Task: estimate the TASK result for Pb4MnSe2Te3 (I4mm) (+2.4% biaxial strain in the (001) plane) (remark: not the ground state).
Answer: largest atomic spin magnetic moment 4.624 Bohr magnetons

Q: What does r2SCAN+rVV10 give for NbSTe (Cm) (remark: doubtful: the average over energy may be far from the value at the Fermi level itself, and can even change the other way)?
A: The density of states within about 0.4 eV of the Fermi energy is 0.629 states/eV per atom.

Task: estimate the GGA-PBEsol result for orthorhombic GaAl2Zn3Ir6 (Cmmm).
Answer: calculated band gap E_g 0.00 eV

Task: estimate the LDA result for tetragonal Co3Mo (I4/mmm).
Answer: calculated band gap E_g 0.00 eV

Q: What does r2SCAN+D3(BJ) give for trigonal Pt5S8Se2 (P-3m1) (+2% uniaxial strain along [1-100])?
A: The calculated minimum direct band gap is 0.809 eV.

Task: estimate the QSGW result for KBaP (F-43m) (-2.4% biaxial strain in the (110) plane).
Answer: calculated minimum direct band gap 2.495 eV

Q: What does r²SCAN give for trigonal AlIn2N3 (P3m1) (+0.5% uniaxial strain along [0001])?
A: The unit cell dimension a is 3.385 Å, the unit cell dimension c is 16.78 Å, the volumetric mass density is 5.955 g cm⁻³, the mean nearest-neighbour (NN) spacing is 2.019 Å, the min. N–1NN distance is 1.865 Å and the distance from N to its farthest first-shell neighbor is 2.196 Å.

Task: estimate the vdW-DF result for rhombohedral WLi3O3H3 (R3).
Answer: K_0 44 GPa

Task: estimate the M05 result for monoclinic Zn2Si2P3Bi (C2).
Answer: calculated band gap E_g 2.07 eV

Q: What does SCAN give for rhombohedral Al3GaInP5 (R3m) (+2.4% biaxial strain in the (0001) plane)?
A: The average volume per atom is 22.1 Å³/atom.

Task: estimate the r2SCAN+SOC result for Rh2Pd2SbAs (P4mm).
Answer: calculated band gap E_g 0.00 eV

Q: What does vdW-DF-C09 give for trigonal Pt3Hf2Si4 (P-3m1) (remark: doubtful: it includes the strain energy of another functional's geometry)?
A: The heat of formation is -0.54 eV atom⁻¹.

Task: estimate the PBEsol+DMFT result for orthorhombic Ni3CoSe2S2 (Cmm2).
Answer: largest lasting magnetic moment of any d shell in the paramagnetic regime 0.431 Bohr magnetons, largest instantaneous d-electron local moment 1.547 Bohr magnetons and quasiparticle mass renormalization 1.438

Task: estimate the GGA-PBEsol result for cubic Sr6N2BiSb (Fm-3m).
Answer: heat of formation -0.98 eV atom⁻¹

Task: estimate the GGA-PBEsol result for Ca4P2ClI (R-3m).
Answer: heat of formation -1.60 eV atom⁻¹

Task: estimate the GGA-PBEsol result for TaWCo6 (I4mm).
Answer: average volume per atom 11.4 Å³/atom

Q: What does HSE06 give for Pb3Cd2S5 (I4/mmm)?
A: The average volume per atom is 24.3 Å³/atom.

Q: What does PET-OMAD-S (machine-learned potential) give for orthorhombic Cs2GeClBr3 (Immm) (-1% biaxial strain in the (001) plane)?
A: The average volume per atom is 35.5 Å³/atom.

Task: estimate the SevenNet-0 (machine-learned potential) result for monoclinic ScRb2SbS4 (P2/m).
Answer: heat of formation -1.18 eV atom⁻¹

Q: What does r2SCANh give for monoclinic Al8N2AsP3Sb2 (C2) (on the lattice of Ga8N2AsP3Sb2)?
A: The calculated minimum direct band gap is 1.749 eV and the 50th-percentile optical transition energy is 5.157 eV.

Q: What does GFN1-xTB (tight binding) give for Nb8V (I4/mmm) (remark: without LO-TO splitting)?
A: The highest Γ-point phonon frequency is 220 1/cm.

Task: estimate the SevenNet-0 (machine-learned potential) result for cubic SnCuCo2 (Fm-3m).
Answer: K_0 177 GPa

Task: estimate the HSE06 result for Cu2GeS3 (Imm2) (remark: doubtful).
Answer: calculated band gap E_g 0.70 eV
Measurements on Cu2GeS3 (Cc) find a band gap of 1.65 eV (powder, 295 K, quantum-efficiency edge).

Q: What does HSE06 give for Co3Si (Fm-3m)?
A: The density of states within about 0.2 eV of the Fermi energy is 0.366 states/eV per atom, the spin polarization P close to the Fermi level is -32.93 % and the largest atomic spin magnetic moment is 1.978 Bohr magnetons.

Task: estimate the HSE06 result for rhombohedral Ga4Ag3Pt (R3) (remark: doubtful: it includes the strain energy of another functional's geometry).
Answer: heat of formation -0.17 eV atom⁻¹

Q: What does HSE06 give for tetragonal AlGaIn2Se4 (I-4)?
A: The calculated minimum direct band gap is 2.322 eV.

Q: What does GGA-PBEsol give for tetragonal NiPt2Fe (I4/mmm) (remark: doubtful)?
A: The MAE per atom (> 0 for easy axis) is 0.731 meV per atom, the MCA energy density (+ easy axis, − easy plane) is 8.920 MJ/m³ and the orbital moment m_orb of the most strongly magnetic element is 0.085 Bohr magnetons.

Q: What does TPSS give for rhombohedral CsCl3 (R-3m)?
A: The electron effective mass is 1.73 m_e.

Task: estimate the r²SCAN result for CuAgPtNiAl4 (Pmmm) (remark: doubtful: it includes the strain energy of another functional's geometry).
Answer: heat of formation -0.47 eV atom⁻¹

Q: What does HLE17 give for cubic Bi2SnHg (Fm-3m) (remark: doubtful)?
A: The density of states within about 0.2 eV of the Fermi energy is 0.672 states/eV per atom and the mean carrier speed at the Fermi energy is 7.850 10⁵ m/s.

Q: What does revTPSS give for NiAs-type SnIr?
A: The average volume per atom is 19.1 Å³/atom.
As measured, it has a volume of 19.05 Å³/atom (diffraction).

Task: estimate the GW (G₀W₀@PBE) result for rhombohedral RbBrCl2 (R-3m) (+2% biaxial strain in the (0001) plane, other dimensions held).
Answer: calculated minimum direct band gap 5.351 eV